Formula, Symmetry, System, Theory, Remark, Result, experiment
CaLa2Zn3, P4/mmm, -, DFT-HSE06, -, formation enthalpy -0.30 eV per atom, -
MoO₃-II, -, -1.5% axial strain in the [001] direction, HISS+SOC, -, calculated smallest direct gap 4.965 eV, "MoO3 (orthorhombic alpha-MoO3, Pnma): smallest direct gap = 3.2 eV (nanostructure, diffuse reflectance spectroscopy)"
TiW5Si4, P4/mmm, -, DFT-PBEsol, -, bulk modulus B 234 GPa, -
V₂Al, I4/mmm, -, MS-PBEl, -, density of states N(E) averaged over approximately E_F ± 0.2 eV 0.864 states/eV per atom; avg. Fermi velocity v_F 2.838 10⁵ m/s, -
InGa2AlSb4, I-4, -, DFT-r2SCAN, -, average electron effective mass 0.04 m₀, -
CsKNaSb, P3̄m1, -1.5% axial strain in the [112̄0] direction, DFT-HSE06, -, calculated VBM–CBM gap 0.95 eV, -
Na₂YBiTeSe₃, Pm, -, DFT-PBEsol, -, ε(0) 22.2, -
La₂InFeO₆, R3̄, -, r²SCAN+rVV10, not the ground state, largest atomic spin magnetic moment 4.047 μB, -
GaAlB2Sb4, Pmm2, +2% biaxial strain in the (001) plane, DFT-r2SCAN, -, cell length a 4.081 Å; b lattice parameter 8.162 Å; c-axis lattice parameter 5.758 Å; ρ 5.241 g cm⁻³; average nearest-neighbor distance 2.445 Å; shortest Sb–neighbor distance in the first coordination shell 2.386 Å, -
Ti₃Te₂, I4/mmm, -, DFT (LDA), -, density of states N(E) averaged over approximately E_F ± 0.4 eV 0.892 states/eV per atom, -
Tl2AlH5, P4/mmm, -, DFT-PBEsol, -, lowest q = 0 optical phonon frequency ν_opt (minus sign if imaginary) -117.0 1/cm, -
Ba₂SrCu₃O₆, C2/m, -, MACE-MPA-0 (machine-learned potential), -, G_Hill 56.47 GPa; Young's modulus (Voigt–Reuss–Hill average) 142.6 GPa; largest normal-mode wavenumber at the simulation cell's Brillouin-zone center 429.2 1/cm; energy relative to the composition-weighted average of SrCuO₂ and BaCuO₂ in their P4/mmm forms 10.96 meV/atom; VRH Poisson's ratio 0.263; longitudinal wave speed c_L in a polycrystal 5.409 km/s, -
ScWN₃, Pmc2₁, -, DFT-HSE06, -, calculated VBM–CBM gap 2.30 eV, -
Ba₂SrIn, P4/mmm, -, rev-vdW-DF2, -, lowest q = 0 optical phonon frequency ν_opt (minus sign if imaginary) 45.61 1/cm, -
Ge₆SiC, R3m, -, DFT-r2SCAN, -, density of states N(E) averaged over approximately E_F ± 0.2 eV 0.059 states/eV per atom, -
TiAuGa, F4̄3m, -, DFT (LDA), -, bulk modulus B 145 GPa, -
KAu₂P₂, I4/mmm, -, BEEF-vdW, -, density of states N(E) averaged over approximately E_F ± 0.2 eV 0.250 states/eV per atom; c11 13.00 GPa; c12 111.3 GPa; c13 45.68 GPa; c33 96.12 GPa; c44 26.66 GPa, -
HfSn3S8, R-3m, -, BLYP, -, V/N 26.7 Å³ per atom, -
B2 NiMn, -, +1.6% axial strain in the [110] direction, DFT-HSE06, -, V/N 13.1 Å³ per atom, unstrained NiMn (Pm-3m): volume = 13.23 Å³/atom (diffraction)
RbZnAs, P6̄m2, -, DFT-PBEsol, -, bulk modulus B 34 GPa, -
BaYPd2P2, P-3m1, -, DFT-HSE06, -, calculated VBM–CBM gap 0.00 eV, -
ordered Mg₀.₂₅Zn₀.₇₅Te, P3m1, -, PET-OMat-S (machine-learned potential), -, V/N 30.8 Å³ per atom, -
Ca₂SnS₃, P3̄m1, -, DFT-PBEsol, -, "lowest q = 0 optical phonon frequency ν_opt (minus sign if imaginary) 64.00 1/cm; direction-averaged optical dielectric constant 7.317; n_avg (long-wavelength limit, mean over directions) 2.705", -
Cu2MnGeSe4, I-42m, -, PET-OMat-S (machine-learned potential), -, G_Hill 22.28 GPa; Young's modulus (Voigt–Reuss–Hill average) 59.25 GPa; c11 77.09 GPa; c12 52.29 GPa; c13 46.81 GPa; c33 75.58 GPa, -